DFT results

Within rMS-RPBEl, Ba4In4As3P (Pm) (remark: doubtful: it includes the strain energy of another functional's geometry) is found to have a ΔE<sub>f</sub> of -0.84 eV/atom.
N<sub>B</sub> in GaTa<sub>5</sub>B<sub>2</sub> (Fmmm) (1 in 8) was studied in rev-vdW-DF2 (remark: doubtful: it includes the strain energy of another functional's geometry), where its substitution energy equals 0.14 eV.
Cd<sub>2</sub>FeMn<sub>7</sub>Ta<sub>2</sub> (Pm) was studied in hybrid DFT (HSE06) (remark: doubtful: it includes the strain energy of another functional's geometry), where its ΔE<sub>f</sub> equals 0.77 eV/atom.
The (10-10) face of PtRh<sub>2</sub>Mn<sub>3</sub> (P-3m1) (11.1 Å film) was studied in DFT (r2SCAN), where its magnetic moment per atom equals 2.37 μ_B/atom.
Within MS-PBEl, Rh<sub>2</sub>CoGaV<sub>12</sub> (Fm-3) (remark: doubtful: it includes the strain energy of another functional's geometry) is found to have a ΔE<sub>f</sub> of -0.30 eV/atom.
Within DFT-PBEsol, W substituting for Nb in ZrTaNb2 (P4/mmm) (12.5% W) is found to have an electronic DOS in a window of about ±0.4 eV centered on the Fermi energy of 1.437 states/eV per atom.
The (110) surface of MnFe3Ni (I4mm) (5.9 Å film) was studied in DFT (r2SCAN) (remark: doubtful), where its surface formation energy equals 2.08 J/m².
V<sub>Cs</sub> (q = 0) (11-fold site) in BeCs<sub>4</sub>P<sub>2</sub> (R-3m) (28-atom cell) was studied in DFT-PBEsol (remark: doubtful), where its M<sub>tot</sub> per cell equals 0.226 Bohr magnetons and its highest spin magnetic moment among all atomic sites equals 0.012 Bohr magnetons.
Within HSE12s, the (10-10) face of TaHfN<sub>2</sub> (P-3m1) (5.2 Å film) is found to have a WF of 4.22 eV.
The (100) face of In<sub>2</sub>SeS (P2/m) (18.5 Å film) was studied in optPBE-vdW, where its WF equals 5.35 eV.
Within PET-OMAD-S (machine-learned potential), the (10-10) surface of C14 Laves phase ScTc2 (P63/mmc) (13.5 Å film) is found to have a surface formation energy of 2.37 J/m².
Within MGGAC, a (110) slab of InCuAuY (about 10 Å thick, with Ag for the outermost Au) is found to have a WF of 4.06 eV.
A neutral Ca vacancy in CaIn2O4 (Cmcm) (28-atom cell) was studied in DD-RSH-CAM (remark: doubtful), where its computed largest spacing between adjacent energy levels near the Fermi level equals 1.868 eV. As measured, undoped CaIn2O4 (Pnma) has a band gap of 3.2 eV (powder, approximate, RuO2-loaded photocatalyst).
Within DFT (r2SCAN), the (100) surface of YAgSe2 (P-421m) (6.6 Å film) is found to have a surface formation energy of 0.50 J/m².
Bi<sub>Te</sub> in TlHgKTe (F-43m) (1 in 8) was studied in DFT (r2SCAN), where its M<sub>tot</sub> per cell equals 1 Bohr magnetons and its highest spin magnetic moment among all atomic sites equals 0.292 Bohr magnetons.
HgNa<sub>2</sub>K<sub>2</sub>As<sub>2</sub> (R-3m) was studied in PET-MAD-S 1.6 (machine-learned potential), where its V/N equals 33.5 Å^3/atom.
Within DFT (r2SCAN), FeBa<sub>2</sub>Se (P2<sub>1</sub>/m) is found to have a magnetic moment per atom of 0.60 μ_B/atom.
CoBiO<sub>3</sub> (Pnma) was studied in hybrid DFT (HSE06), where its computed energy gap equals 1.64 eV. Experiment gives CoBiO3 (tetragonal perovskite, P4mm) a band gap of 1.7 eV (powder, soft X-ray emission and absorption).
Within DFT-PBEsol, the (10-10) face of CaBaF<sub>2</sub> (R-3m) (7.5 Å film) is found to have a WF of 2.48 eV.
V<sub>Si</sub> (q = 0) (3-fold site) in TiCoScSi<sub>2</sub> (C2/m) (30-atom cell) was studied in DFT (r2SCAN), where its electronic DOS in a window of about ±0.4 eV centered on the Fermi energy equals 0.666 states/eV per atom.
Co<sub>Hf</sub> (q = 0) in CoHfGe (P-62c) (36-atom cell) was studied in DFT (LDA), where its electronic DOS in a window of about ±0.4 eV centered on the Fermi energy equals 0.554 states/eV per atom, its spin polarization near the Fermi level equals -4.03 %, its M<sub>tot</sub> per cell equals 1.239 Bohr magnetons and its highest spin magnetic moment among all atomic sites equals 1.086 Bohr magnetons.
The (10-10) face of Al<sub>3</sub>CuY<sub>3</sub>Ge<sub>2</sub> (P-62m) (18.1 Å film) was studied in hybrid DFT (HSE06), where its electronic DOS in a window of about ±0.2 eV centered on the Fermi energy equals 0.316 states/eV per atom.
NiRb<sub>2</sub>Br<sub>4</sub>Cl<sub>2</sub> (I4/mmm) was studied in DFT-PBEsol, where its electronic DOS in a window of about ±0.4 eV centered on the Fermi energy equals 0.300 states/eV per atom.
The (110) surface of VN (I41md) (7.5 Å film) was studied in hybrid DFT (HSE06), where its E<sub>vac</sub> − E<sub>CBM</sub> equals 2.71 eV.
The (001) face of VLuO<sub>4</sub> (P2/c) (7.6 Å film) was studied in DFT-PBEsol, where its computed min. direct gap equals 2.427 eV. When bulk VLuO4 (I41/amd) is measured, the band gap is 3.79 eV (normal-incidence reflectance maximum).
Within hybrid DFT (HSE06), Co<sub>2</sub>MgCa<sub>2</sub> (C2/m) is found to have a magnetic moment per atom of 0.64 μ_B/atom.
Within hybrid DFT (HSE06), the (10-10) surface of Ba2MgF6 (P-3m1) (5.0 Å film) is found to have a computed min. direct gap of 6.337 eV.
Within PET-OMAD-S (machine-learned potential), Al<sub>2</sub>IrRu<sub>3</sub>Ta<sub>2</sub> (P4mm) is found to have a V/N of 14.4 Å^3/atom.
The (001) face of Ni<sub>4</sub>Pt<sub>5</sub> (C2/m) (7.6 Å film) was studied in vdW-DF (remark: doubtful: it includes the strain energy of another functional's geometry), where its surface formation energy equals 2.05 J/m².
Ti<sub>Ga</sub> in GaInAsSb (P3m1) (1 in 9) was studied in SevenNet-l3i5 (machine-learned potential), where its substitution energy equals 0.25 eV.
Within r2SCAN+rVV10, Ni substituting for Ru in Ru (Fm-3m) (1 in 27) is found to have a substitution energy of 0.21 eV.
Within DFT-PBEsol, the (10-10) surface of LaScNi2Sn2 (P-3m1) (3.8 Å film) is found to have a computed energy gap of 0.00 eV.